At the PET-OMAD-S (machine-learned potential) level, TaC [I4/mmm] shows a volume of 10.9 Å3/atom. Experimentally, TaC (Fm-3m) has a volume of 11.04 Å³/atom (diffraction). At the HSE06@PBE level, a (0001) slab of SiSn [No. 187] (H-terminated 13.9 Å slab) shows a computed minimum vertical band gap of 0.820 eV. At the PBEsol level, v_{Ti}× in TiVC2 [No. 123] (supercell size: 32 atoms, reference: pure elements) shows a formation enthalpy of 7.15 eV. According to LDA, an ultrathin sheet of BN [No. 187] (2 ML) has a cleavage energy Ecl of 0.16 J/m^2. At the PBE level, the (11-20) surface of WMo2C3 [P-6m2] (4.3 Å film) (remark: doubtful: it includes the strain energy of another functional's geometry) shows an E_surf of 3.64 J/m^2. At the r2SCAN level, a (100) slab of Hf4CN2 [No. 139] (film 6.7 angstroms in thickness) (remark: doubtful: it includes the strain energy of another functional's geometry) shows an E_surf of 1.71 J/m^2. At the PBE level, a (111) slab of La3Ga [No. 221] (film 8.6 angstroms in thickness) shows a workfunction of 2.99 eV. At the r2SCAN level, Hf6ZrSnO16 [Amm2] shows a computed band-gap energy of 4.65 eV. According to PBE+D3(BJ), a sheet of α-SnO [P4/nmm] (3 layers) has a cleavage energy Ecl of 0.58 J/m^2. At the r2SCAN level, LiZnPTe3Se [No. 1] (remark: doubtful: it includes the strain energy of another functional's geometry) shows an energy of mixing ΔE_mix (reference states: LiZnPTe4 and LiZnPSe4, both in space group I-4) of 16.03 meV/atom. At the r2SCAN level, m-ZrO2 shows a computed minimum vertical band gap of 4.202 eV. Experimentally, it has a smallest direct gap of 5.3 eV (monoclinic, electron energy loss spectroscopy). At the LDA level, P substituting for S in TaMoS2Se2 [P-6m2] (1 in 8) shows an electronic density of states near the Fermi level (within about 0.4 eV) of 0.446 states/eV per atom. At the PBE level, the (001) surface of Ba2TiO4 [I4/mmm] (13.5 Å film) shows a computed minimum vertical band gap of 1.975 eV. At the PBEsol level, a (001)-oriented slab of Fe2Co (approximately 12 Å thick, {110} in cubic notation) shows an electronic density of states near the Fermi level (within about 0.2 eV) of 0.772 states/eV per atom, a spin polarisation near the Fermi level of -56.19 % and a maximum local spin moment of 2.765 Bohr magnetons. According to HSE06, an ultrathin sheet of ZrSnS4 [No. 10] (1 monolayer) has an ionization potential of 7.17 eV. At the PBE level, KNa2AuO2 [No. 58] shows a lattice parameter along the a axis of 5.550 Å, a b lattice parameter of 10.33 Å, a c-axis lattice parameter of 3.958 Å, a density ρ of 4.595 g/cm3, a ⟨dNN⟩ of 2.258 Å and a shortest interatomic contact of 2.050 Å. In experiments on it, a = 5.472, b = 10.256, c = 4 Å (diffraction, on the paper's own axes). At the PET-MAD-S 1.6 (machine-learned potential) level, HfTaNbC3 [I4mm] shows an E_f of -0.86 eV/atom. At the r2SCAN+D3(BJ) level, a sheet of Mo2S3Se [P21/m] (1 layer) shows a ⟨dNN⟩ of 2.420 Å, a separation of the outermost nuclei along the surface normal of 3.264 Å, a lattice parameter along the a axis of 3.204 Å and a b lattice parameter of 5.545 Å. At the PBEsol level, Nb_{W} in WMo3N4 [No. 164] (1-in-4 replacement) shows a substitution energy E_sub of -1.95 eV. According to PBE, a (010) slab of NbWMoC3 [No. 38] (film 4.4 angstroms in thickness) has a ⟨dNN⟩ of 2.092 Å, a vertical distance between the film's topmost and bottommost nuclei of 2.859 Å and a shortest interatomic contact of 2.014 Å. According to PBEsol, a (001) slab of MnCoSi [No. 62] (film 6.8 angstroms in thickness) has an E_surf of 2.68 J/m^2. According to r2SCAN, a (100) slab of alpha-MoGe2 (film 12.6 angstroms in thickness) has a workfunction of 4.88 eV. According to r2SCAN, P_{O} (next to 2 Al and 1 Sc) in GaScAl2O6 [No. 44] (1-in-24 replacement) has a lattice parameter along the a axis of 5.200 Å, a b lattice parameter of 7.663 Å, a c-axis lattice parameter of 4.913 Å, a mean dopant–neighbour distance over the 3 closest atoms of 2.304 Å and a volumetric strain based on volume per atom of 4.966 %. At the PBE level, V_{O}× (site 3 of 3) in theta-Al2O3 (O-rich limit, 30-atom supercell) shows a formation enthalpy of 6.63 eV. According to LDA, V_{Te}× (next to 3 Cd and 1 Mn) in CdMnTe2 [No. 8] (supercell size: 32 atoms, reference: pure elements) (remark: doubtful: it includes the strain energy of another functional's geometry) has a formation enthalpy of 2.93 eV. At the PBE level, a (100) slab of Ga2AlP2Sb [No. 119] (film 4.1 angstroms in thickness) shows a ⟨dNN⟩ of 2.364 Å, a vertical distance between the film's topmost and bottommost nuclei of 3.881 Å and a shortest interatomic contact of 2.297 Å. According to HSE06@PBE, BaCa2Sb2 [No. 164] has a computed minimum vertical band gap of 2.143 eV. According to optB88-vdW, Sb substituting for Pd in Li2CdPd [Fm-3m] (1 in 8) (remark: doubtful: it includes the strain energy of another functional's geometry) has a substitution energy E_sub of 0.05 eV. According to PBEsol, V_{Si}× (site 1 of 2) in GeSi3O8 [No. 12] (supercell size: 36 atoms) (remark: doubtful: the moment doesn't fit the electron count, so bands are partly filled on this k-mesh) has a total magnetic moment per cell of 3.15 Bohr magnetons and a maximum local spin moment of 0.315 Bohr magnetons. At the PET-OMAD-S (machine-learned potential) level, Y3InN4 [No. 47] shows a volume of 13.9 Å3/atom. At the PET-MAD-S 1.6 (machine-learned potential) level, InGa2Al3P6 [No. 157] shows an incompressibility of 78 GPa. At the LDA level, Ga_{Si} (site 1 of 8) in Si8C7Ge [No. 6] (1-in-16 replacement) (remark: doubtful: it includes the strain energy of another functional's geometry) shows a substitution energy E_sub of -0.05 eV.